Calculated properties

CrVO$_2$S$_2$ [No. 65] / MACE-MPA-0 (machine-learned potential) / volume per atom 14.4 A^3/atom
PbZnSe$_2$ [No. 187], at 1 GPa / rev-vdW-DF2 / volume per atom 29.8 A^3/atom
Ge$_2$CO$_6$ [No. 21], at 7.5 GPa / r²SCAN / volume per atom 12.3 A^3/atom
HfZr [Cmmm] / r2SCAN+rVV10 / volume per atom 22.3 A^3/atom
CaMnBiBr [No. 25] / MACE-MPA-0 (machine-learned potential) (remark: not the ground state; doubtful: it relaxed to a cell whose proportions differ from the given one's by over 8%) / volume per atom 30.1 A^3/atom
Au$_2$In$_3$Al [No. 65] / GGA-PBEsol / volume per atom 21.9 A^3/atom
Pb$_2$ZrTiO$_6$ (lead zirconate titanate 50/50) [No. 87] / MACE-MPA-0 (machine-learned potential) / volume per atom 13.6 A^3/atom
FeCo2Ni [Pmm2] / PET-OMat-S (machine-learned potential) / volume per atom 11.0 A^3/atom
Cu$_5$Co$_3$ [No. 187] / GGA-PBE / volume per atom 12.6 A^3/atom
Bi$_2$FeAlO$_6$ [No. 146], +0.75% isotropic strain within the (0001) plane / MACE-MPA-0 (machine-learned potential) / volume per atom 12.5 A^3/atom
Al$_2$BN$_3$ [No. 156], at 4 GPa / GGA-PBEsol / volume per atom 8.9 A^3/atom
Ru$_3$Ir [No. 25], +3% isotropic strain within the (001) plane / PET-OMat-S (machine-learned potential) / volume per atom 14.5 A^3/atom
SrMnSb$_2$ [No. 119], at 8 GPa / GGA-PBEsol / volume per atom 22.9 A^3/atom
InAlSb$_2$ [No. 156] / GGA-PBEsol / volume per atom 31.9 A^3/atom
Mo$_3$Nb$_3$CN$_5$ [No. 99] / r²SCAN / volume per atom 10.6 A^3/atom
PdHg$_7$ [No. 25] / PET-OMAD-S (machine-learned potential) / volume per atom 23.3 A^3/atom
HfWV2S8 [P2/m] / DFT-LDA / volume per atom 16.9 A^3/atom
CoCr$_2$O$_4$ (cobalt(II) chromite) [No. 216], -0.75% isotropic strain within the (111) plane / PET-OMat-S (machine-learned potential) / volume per atom 10.8 A^3/atom; vs lab value: unstrained CoCr2O4 (Fd-3m): volume = 10.34 Å³/atom (diffraction)
Cs$_2$AgBiBr$_6$ (caesium silver bismuth bromide) [No. 123], P4/mmm-ordered, unlike-pair fraction 67% / GGA-PBE / volume per atom 38.4 A^3/atom
galena (PbS) [Fm-3m] / r²SCAN / volume per atom 26.6 A^3/atom; vs lab value: volume = 26.15 Å³/atom (diffraction)
AlAsO$_4$ (aluminum orthoarsenate) [No. 152], [0001] axis strained uniaxially by -1.6% / GGA-PBE / volume per atom 14.5 A^3/atom; vs lab value: unstrained AlAsO4 (P3121): volume = 13.63 Å³/atom (293 K, diffraction)
W$_2$SeTe$_3$ [No. 6] / r2SCAN+D3(BJ) / volume per atom 24.9 A^3/atom
ScYAl$_2$O$_6$ [No. 225] / GGA-PBEsol / volume per atom 9.7 A^3/atom
H2HgSnO4 [Pmc21], +2% biaxial strain in the (001) plane / r²SCAN / volume per atom 11.3 A^3/atom